Simulation summary

SnW2O8 (tin tungsten oxide) (#65) by GGA-PBE -> ρ 7.716 g/cm3, mean nearest-neighbour distance 1.964 Å, unit-cell parameter a 6.366 Å, b lattice parameter 10.80 Å, lattice parameter c 3.848 Å, mean distance d_avg of the 6 nearest atoms from the Sn site 2.021 Å
Sn5GeSi4 (#160) by GGA-PBEsol -> DOS within ~0.2 eV of EF 0.188 states/eV per atom
GeSnN2 (#166) by LDA -> theoretical bandgap 0.0 eV
WSeTe (#164) by optB88-vdW (remark: doubtful: it includes the strain energy of another functional's geometry) -> formation energy -0.2 eV atom⁻¹
NdFeSn intermetallic (#38) by GGA-PBE -> unit-cell parameter a 9.482 Å, b lattice parameter 5.848 Å, lattice parameter c 9.651 Å
Ga5AlP4As2 (P3m1), -1.6% uniaxial strain along [11-20] by GGA-PBE (remark: doubtful) -> electron effective mass m* 0.22 m_0
KMgNiO6I (P312), +3.6% biaxial strain in the (0001) plane by r²SCAN -> theoretical bandgap 2.4 eV
orthorhombic germanium monosulfide (#62), +2% (100) biaxial strain by rev-vdW-DF2 -> unit-cell parameter a 10.48 Å, b lattice parameter 3.746 Å, lattice parameter c 4.393 Å, ρ 4.032 g/cm3, mean nearest-neighbour distance 2.449 Å, shortest center-to-vertex distance in the S coordination polyhedron 2.449 Å; vs expt.: GeS (orthorhombic layered, Pnma): a = 10.494, b = 3.642, c = 4.305 Å (single crystal, 300 K, single-crystal XRD, on the paper's own axes); unstrained GeS (orthorhombic, Pnma): density = 4.24 g/cm³ (single crystal, calculated from X-ray cell)